DFT results

| compound | symmetry | method | remark | E_form [eV atom⁻¹] | measured |
|---|---|---|---|---|---|
| Ti2PtNiSi4 | Pm | DFT-PBE | - | -0.51 | - |
| SC16 gallium monoarsenide | - | DFT-r2SCAN | - | -0.29 | GaAs (F-43m): formation enthalpy -71 kJ/mol, or -0.368 eV/atom (298 K) |
| WNi4 | I4/m, no. 87 | DFT-r2SCAN | doubtful: it includes the strain energy of another functional's geometry | -0.06 | - |
| BaCoSb | Pnma, no. 62 | DFT-PBE | - | -0.45 | - |
| Pb3O2Se | I4/mmm, no. 139 | DFT-PBEsol | - | -0.59 | - |
| InGaN2 | P3m1, no. 156 | PET-OMat-S+D3(BJ) (machine-learned potential) | - | -0.26 | - |
| Li2TaNbO6 | Cm, no. 8 | MACE-MPA-0 (machine-learned potential) | - | -2.67 | - |
| CoRu | P63/mmc, no. 194 | DFT-r2SCAN | - | 0.22 | - |
| rock salt hafnium(IV) carbide | Fm-3m, no. 225 | DFT-PBE | - | -1.00 | formation enthalpy -208 kJ/mol (298 K) |
| Ta3NbV4O20 | Pm, no. 6 | PBE+U | - | -2.85 | - |
| Cu2OSe | P3m1, no. 156 | MACE-MPA-0 (machine-learned potential) | - | -0.25 | - |
| Pb2TiSnO6 | Pmm2, no. 25 | TPSS | doubtful: it includes the strain energy of another functional's geometry | -1.94 | - |